Simulation summary

PET-OMAD-S (machine-learned potential) run on MoSSe, freestanding sheet, +4.8% biaxial strain in its plane finished: energy relative to the unstrained cell = 59.88 meV/atom, mean in-plane stress, positive in tension = 6.199 N/m
DFT-PBEsol run on elpasolite Cs2NaLuCl6 [No. 225] (remark: doubtful) finished: hole mass (harmonic mean over directions) = 1.728 m_e
GFN1-xTB (tight binding) run on Al4PAs3 [Amm2] finished: bulk modulus = 69 GPa
DFT-PBE run on PbSi4C5 [No. 160], +0.5% uniaxial strain along [0001] finished: mean transverse strain = -0.064 %
DFT-PBE run on BaSrTi2O6 [P4mm] finished: volume = 12.9 Å³ per atom
DFT-PBEsol run on InBi [Pmmn] finished: volume = 29.0 Å³ per atom; vs expt.: InBi (P4/nmm): volume 29.88 Å³/atom (diffraction)
DFT-PBE run on Cs2Pb2Br3I3 [No. 25], on the lattice of Cs2Pb2Cl3I3 finished: hole mass (harmonic mean over directions) = 0.173 m_e
DFT (LDA) run on WSSe [No. 156] finished: theoretical band gap = 0.76 eV; vs expt.: WSSe (P3m1): optical gap 1.89 eV (film, 1 layer, 4 K, reflectance contrast and photoluminescence)
DFT-PBEsol run on YPtSb [No. 216], +2% biaxial strain in the (001) plane finished: energy relative to the unstrained cell = 10.66 meV/atom, mean in-plane stress, positive in tension = 3.586 GPa
DFT-PBEsol run on NaH [Fm-3m], +1% biaxial strain in the (001) plane, other dimensions held finished: energy relative to the unstrained cell = 0.433 meV/atom, mean in-plane stress, positive in tension = 0.553 GPa
MACE-MPA-0 (machine-learned potential) run on Nb3Co2Ni2Si5 [No. 25] finished: shear modulus (Hill average) = 52.93 GPa, Young's modulus (Hill average) = 143.4 GPa
DFT-PBEsol run on ZrPdNi2Si4 [Pm] finished: lattice constant a = 5.440 Å, lattice constant b = 3.620 Å, lattice constant c = 11.46 Å, density = 6.330 g/cm³, mean distance to the nearest neighbour = 2.366 Å, β of the conventional cell = 96.61 °
MACE-MPA-0 (machine-learned potential) run on Cd3Mn2Te5 [R-3m], +2.25% uniaxial strain along [11-20] (remark: not the ground state) finished: volume = 27.5 Å³ per atom
DFT-PBEsol run on Pd4GeSi3 [No. 36] finished: density = 8.102 g/cm³, mean distance to the nearest neighbour = 2.443 Å, lattice constant a = 6.995 Å, lattice constant b = 12.25 Å, lattice constant c = 5.575 Å, mean distance from the Pd site to its 10 nearest neighbours = 2.671 Å
r2SCAN+rVV10 run on SrSiP2 [No. 156] (remark: doubtful) finished: density of states within about 0.2 eV of the Fermi level = 0.110 states/eV per atom
DFT-PBE run on CsRbZrCl6 [No. 216] (remark: doubtful) finished: hole mass (harmonic mean over directions) = 2.187 m_e
DFT-PBEsol run on VTa2NbC4 [Pmm2], -0.75% uniaxial strain along [100] finished: volume = 10.5 Å³ per atom
CHGNet 0.3.0 (machine-learned potential) run on Hf3TiN4 [No. 221], +2.4% uniaxial strain along [111] finished: energy relative to the unstrained cell = 2.347 meV/atom, uniaxial stress, positive in tension = 2.916 GPa
DFT-PBE run on Hf3GeO8 [Pmm2] finished: formation energy = -2.95 eV per atom
DFT-PBE run on MgCd3S4 [No. 160], +1.6% uniaxial strain along [0001] (remark: doubtful: the differences between the cells may be largely numerical noise or rounding) finished: hole mass (harmonic mean over directions) = 0.424 m_e
PET-MAD-S 1.6+D3(BJ) (machine-learned potential) run on Cd3HgZn2Se6 [No. 156], +0.75% biaxial strain in the (0001) plane finished: volume = 26.7 Å³ per atom
DFT-PBE run on Li13Sn5 [No. 164] finished: density of states within about 0.4 eV of the Fermi level = 0.188 states/eV per atom
DFT (LDA) run on Pb2TiSnO6 [No. 107] (remark: doubtful: it includes the strain energy of another functional's geometry) finished: formation energy = -2.15 eV per atom
DFT-PBE run on Ni3SSe2 [P3m1] finished: density = 5.816 g/cm³, mean distance to the nearest neighbour = 2.255 Å, lattice constant a = 3.658 Å, lattice constant c = 18.04 Å, mean distance from the Ni site to its first shell of neighbours = 2.281 Å